Computed values

With DFT (PBEsol), we obtain for orthorhombic TiSc [Pmma, No. 51] a bulk modulus B_0 of 78 GPa.

With MACE-MPA-0 (machine-learned potential), we obtain for tetragonal Hf2Sc2O5Se2 [I4/mmm, No. 139] a bulk modulus B_0 of 132 GPa.

With HSE06 hybrid DFT, we obtain for tetragonal Ni2AgMo [I-4m2, No. 119] a bulk modulus B_0 of 209 GPa.

Calculations on tetragonal CdK2O2 [I4/mmm, No. 139] with DFT (PBEsol) yield a bulk modulus B_0 of 33 GPa.

With SevenNet-0 (machine-learned potential), we obtain for orthorhombic Ag3Zn [Pmmm, No. 47] a bulk modulus B_0 of 88 GPa.

With MACE-MPA-0+D3(BJ) (machine-learned potential), we obtain for rhombohedral ZrSc2CaO6 [R3, No. 146] a bulk modulus B_0 of 149 GPa.

With GFN1-xTB (tight binding), we obtain for B4N3P [Cm] a bulk modulus B_0 of 293 GPa.

Calculations on orthorhombic Nb2Zr2CB3 [Cmmm, No. 65] with MACE-MPA-0 (machine-learned potential) yield a bulk modulus B_0 of 238 GPa.

Calculations on tetragonal CuLaSi3 [I4mm, No. 107] with HSE06 hybrid DFT yield a bulk modulus B_0 of 97 GPa.

Calculations on cubic Al2Co [Fm-3m, No. 225] with MACE-MPA-0 (machine-learned potential) yield a bulk modulus B_0 of 109 GPa.

Calculations on cubic ZnGaYLa [F-43m, No. 216] with HSE06 hybrid DFT yield a bulk modulus B_0 of 58 GPa.

With PET-MAD-S 1.6+D3(BJ) (machine-learned potential), we obtain for monoclinic Hf2S3Se [C2/m, No. 12] a bulk modulus B_0 of 34 GPa.

With PET-OMat-S (machine-learned potential), we obtain for hexagonal Ni6TiSi4 [P-6m2, No. 187] a bulk modulus B_0 of 182 GPa.

When MgGeO3 (ilmenite, R-3) is measured, the bulk modulus is 187 GPa. With r2SCAN meta-GGA, we obtain for MgGeO3 [C2/m] a bulk modulus B_0 of 135 GPa.

With PET-OMat-S (machine-learned potential), we obtain for V6AlZn [Amm2] a bulk modulus B_0 of 154 GPa.

With DFT (PBEsol), we obtain for tetragonal Ir5Co [P4/mmm, No. 123] a bulk modulus B_0 of 353 GPa.